First-principles data

[BEEF-vdW] C18H12N2S2 (P-1): calculated energy band gap = 0.7 eV
[r²SCAN] MnP-type RuP: reflectance R at λ = 589 nm = 44.46 %, index of refraction n for 589 nm light = 4.037, imaginary refractive index (589 nm) = 1.924, index of refraction n for 193 nm light = 2.563, imaginary refractive index (193 nm) = 2.659
[r2SCAN+D3(BJ)] C7H5Br2NO2 (P-1), +3% uniaxial strain along [001]: lattice parameter a = 4.188 Å, length of lattice vector b = 8.671 Å, unit-cell edge length c = 12.05 Å, density = 2.380 g/cm³, mean nearest-neighbour distance = 1.238 Å, d_min(Br–first shell) = 1.891 Å [experiment: C7H5Br2NO2 (P-1): a = 4.259, b = 8.674, c = 12.083 Å (single crystal, 293 K, single-crystal X-ray diffraction, on the paper's own axes)]
[RPA@PBEsol] intermetallic CoPd (Pm-3m) (remark: doubtful: it includes the strain energy of another functional's geometry): ΔEf = 0.0 eV atom⁻¹
[PBEsol] manganese carbide (Mn2C) (P6_3/mmc): stiffness matrix element C33 = 805.8 GPa, stiffness matrix element C44 = 233.9 GPa, νH = 0.218, longitudinal sound speed in the polycrystalline material = 9.209 km/s, S-wave velocity of the polycrystalline material = 5.532 km/s, Debye temperature from elastic constants = 890.1 K
[LDA] iron aluminum germanide (Fe3Al2Ge) (P-3m1): lowest ω_opt(Γ) (< 0 if imaginary) = 188.3 cm^-1
[LDA] intermetallic TiMnCo6 (P4/mmm), +1.5% biaxial strain in the (001) plane: magnetic moment = 0.0 μ_B/atom
[PET-OMat-S (machine-learned potential)] ZnV2Se4 (C2/m): volume per atom = 19 Å^3/atom
[PBEsol] zinc rhodium silicide (ZnRhSi2) (P4/nmm), +1.5% uniaxial strain along [010]: volume per atom = 14 Å^3/atom
[PBEsol] intermetallic Cu5Co7 (P3m1): magnetic moment = 0.9 μ_B/atom
[r2SCAN+SOC] HfPo (F-43m): ΔEf = 0.7 eV atom⁻¹
[PET-OMat-S (machine-learned potential)] barium calcium manganese antimonide (BaCaMn4Sb4) (Pm) (remark: doubtful: it relaxed to a cell whose proportions differ from the given one's by over 8%): volume per atom = 25 Å^3/atom
[PBEsol] Cs2PdTe2 (Immm): reciprocal of the direction-averaged inverse hole effective mass = 0.627 m₀
[r2SCAN-L] YGe2 (P6/mmm): calculated energy band gap = 0.0 eV [experiment: YGe2 (phase not stated): band gap = 0 eV (a metal, no gap)]
[PET-MAD-S 1.6 (machine-learned potential)] Hg4SSe2Te (I-42m): lowest ω_opt(Γ) (< 0 if imaginary) = 20.54 cm^-1
[B3LYP+SOC] barium titanium tin oxide (Ba2TiSnO6) (Pmm2): calculated direct gap Eg,dir = 4.388 eV